{"compound": "Yb-211 (BaYb2CuO5)", "method": "PBE", "net magnetic moment μ [μ_B/atom]": 0.11}
{"compound": "C15 LuFe2", "method": "r²SCAN0", "net magnetic moment μ [μ_B/atom]": 1.50, "observed": "saturation moment per atom 0.95 μB (lower end of the range 2.85-3.00 quoted from two earlier measurements)"}
{"compound": "monoclinic WCl4", "space_group": "C2/m", "method": "BEEF-vdW", "net magnetic moment μ [μ_B/atom]": 0.00}
{"compound": "α-Co", "space_group": "P63/mmc", "method": "MS2", "remark": "in its own antiferromagnetic order", "net magnetic moment μ [μ_B/atom]": 0.00, "observed": "saturation moment per atom 1.7 μB (hcp)"}
{"compound": "sursassite Mn2Al3Si3O11(OH)3", "method": "rVV10", "remark": "in its own antiferromagnetic order", "net magnetic moment μ [μ_B/atom]": 0.00}
{"compound": "orthorhombic Rh2Si", "space_group": "Pnma", "method": "r²SCAN+rVV10", "net magnetic moment μ [μ_B/atom]": 0.00}
{"compound": "thiospinel FeCr2S4", "method": "AM05", "net magnetic moment μ [μ_B/atom]": 0.29, "observed": "saturation moment per atom 0.214 μB (spinel)"}
{"compound": "mullite-type Bi2Fe4O9", "method": "AM05", "remark": "in its own antiferromagnetic order", "net magnetic moment μ [μ_B/atom]": 0.00}
{"compound": "orthorhombic Th2S3", "space_group": "Pnma", "method": "vdW-DF3-opt2", "net magnetic moment μ [μ_B/atom]": 0.00}
{"compound": "corundum-type V2O3", "space_group": "R-3c", "method": "optB88-vdW", "remark": "in its own antiferromagnetic order", "net magnetic moment μ [μ_B/atom]": 0.00}
{"compound": "half-Heusler MnPtSn", "space_group": "F-43m", "method": "r²SCANh", "net magnetic moment μ [μ_B/atom]": 1.43, "observed": "saturation moment per atom 1.17 μB (C1b)"}
{"compound": "orthorhombic Fe3Al2Si4", "space_group": "Cmcm", "method": "optB86b-vdW", "net magnetic moment μ [μ_B/atom]": 0.00}